Ca3Al2N4 (P21/c): calculated and measured properties

Volume: lab: 13.71 Å³/atom (293 K, diffraction) | calculated: DFT (r2SCAN) 13.56 Å³/atom